Formula	Space group	System	Method	Result	experimental value
L12 Ni3Fe	Pm-3m	-	DFT-PBE	lattice parameter a 3.541 angstrom	a = 3.54 Å (L1_2)
γ-potassium nitrate	-	Sr_K, 1 in 7	DFT (r2SCAN)	lattice parameter a 5.388 angstrom; lattice parameter c 8.752 angstrom; mean distance between the dopant and its 9 nearest neighbours 2.657 angstrom; relative change in volume per atom -1.659 %	-
InAl5N6	Cm	-	DFT (r2SCAN)	lattice parameter a 11.63 angstrom; b-axis length 3.166 angstrom; lattice parameter c 7.533 angstrom	-
ordered Ge0.25Si0.75	C2/m	-	DFT-PBEsol	lattice parameter a 12.88 angstrom; b-axis length 3.891 angstrom; lattice parameter c 6.731 angstrom; crystallographic density Dx 3.137 g/cm3; mean NN distance 2.364 angstrom; conventional unit-cell parameter β 100.0 degrees	-
MgFeClBr3	-	2D sheet	DFT (r2SCAN)	lattice parameter a 3.723 angstrom; b-axis length 6.537 angstrom; mean NN distance 2.569 angstrom; geometric thickness (center to center of the outermost atoms) 3.037 angstrom; average distance from Br to its 3 nearest neighbors 2.644 angstrom	-
ThPdSn	F-43m	Zr_Th, 1 in 8	DFT (r2SCAN)	lattice parameter a 6.731 angstrom; mean distance between the dopant and its 4 nearest neighbours 2.803 angstrom; relative change in volume per atom -2.139 %	-
scandium(III) oxide	R-3c	-	DFT-PBEsol	lattice parameter a 5.322 angstrom; lattice parameter c 14.15 angstrom; crystallographic density Dx 3.957 g/cm3; mean NN distance 2.060 angstrom; average distance from Sc to its 6 nearest neighbors 2.123 angstrom	Sc2O3 (cubic, Ia-3): density = 3.91 g/cm³ (single crystal)
SnGe2SeTe2	P3m1	B substituting for Ge (next to 6 Te), 12.5% B	DFT-PBEsol	lattice parameter a 4.124 angstrom; lattice parameter c 10.60 angstrom; mean distance between the dopant and its 6 nearest neighbours 2.974 angstrom; relative change in volume per atom -0.586 %	-
W2NbCrN4	P3m1	S_N (site 6 of 8), 12.5% S	DFT (r2SCAN)	lattice parameter a 2.870 angstrom; lattice parameter c 23.10 angstrom; mean distance between the dopant and its 6 nearest neighbours 2.414 angstrom; relative change in volume per atom 5.005 %	-
C15 MgZn2	Fd-3m	-	DFT (r2SCAN)	lattice parameter a 7.276 angstrom	-
VReSi4	-	(100)-cut slab, about 8 Å thick ({001} on the underlying tetragonal axes)	DFT-PBEsol	lattice parameter a 3.133 angstrom; b-axis length 6.299 angstrom; mean NN distance 2.503 angstrom; geometric thickness (center to center of the outermost atoms) 6.317 angstrom	-
In2O3	Pbcn	-	DFT-PBEsol	lattice parameter a 7.977 angstrom; b-axis length 5.528 angstrom; lattice parameter c 5.615 angstrom; crystallographic density Dx 7.448 g/cm3; mean NN distance 2.146 angstrom; minimum nearest-neighbour distance 2.140 angstrom	a = 7.929, b = 5.482, c = 5.59 Å (powder, on the paper's own axes); In2O3 (D5_3, Ia-3): density = 7.179 g/cm³
ordered In0.75Ga0.25Te	I-42m	-	DFT-PBEsol	lattice parameter a 8.292 angstrom; lattice parameter c 6.879 angstrom; crystallographic density Dx 6.492 g/cm3; mean NN distance 2.879 angstrom; average distance from In to its 4 nearest neighbors 3.229 angstrom	-
zinc-blende boron phosphide	F-43m	-	DFT-PBE	lattice parameter a 4.546 angstrom; crystallographic density Dx 2.953 g/cm3; mean NN distance 1.969 angstrom; minimum nearest-neighbour distance 1.969 angstrom	a = 4.538 Å (zincblende, 298 K), density = 2.9 g/cm³ (cubic, 298 K)
Bi2TiMoO8	C2	-	DFT-PBE	lattice parameter a 7.441 angstrom; b-axis length 11.54 angstrom; lattice parameter c 5.269 angstrom	-
GeBi2Sb2Te7	P-3m1	-	rev-vdW-DF2	lattice parameter a 4.346 angstrom; lattice parameter c 23.82 angstrom	-